Computed values

Experiment gives TaS2 (P-3m1) a work function of 5.2 eV. According to rev-vdW-DF2, a sheet of 1T-TaS2 (P-3m1) (2 layers) has a workfunction of 5.31 eV.
At the DFT-LDA level, hexagonal ordered In0.5Ga0.5S (P-6m2) shows a theoretical maximum gap around the Fermi energy of 0.757 eV and a theoretical energy separation between the highest filled and lowest empty states of 0.757 eV.
According to GGA-PBE, a neutral tellurium-on-chromium antisite (Te_Cr) (6-fold site) in a sheet of VCr2SeSTe4 (supercell size: 27 atoms) (remark: not the ground state; doubtful) has a workfunction of 4.82 eV.
At the PBEsol+D3(BJ) level, a (001) slab of monoclinic ordered Ge0.5Si0.5O2 (P2_1/c) (7.0 Å thick) (remark: doubtful: it includes the strain energy of another functional's geometry) shows a surface energy per unit area of 2.14 J/m².
At the r²SCAN level, a (010) slab of monoclinic intermetallic Sc2Nb2AuAg (Cm) (6.1 Å thick) shows a theoretical band gap of 0.00 eV.
According to GGA-PBEsol, tetragonal ordered Cs0.5Li0.5Br0.5Cl0.5 (P4/nmm) has an enthalpy of mixing ΔH_mix from the P4/nmm end members CsLiBr2 and CsLiCl2 of 11.66 meV atom⁻¹.
At the MACE-MPA-0 (machine-learned potential) level, rhombohedral ordered CdSn0.5Si0.5O3 (R3) shows a bulk modulus B_0 of 161 GPa.
According to GGA-PBEsol, the (11-20) surface of GaAl4As3Sb2 (R3m) (4.2 Å film) has a CBM depth below vacuum of 3.82 eV.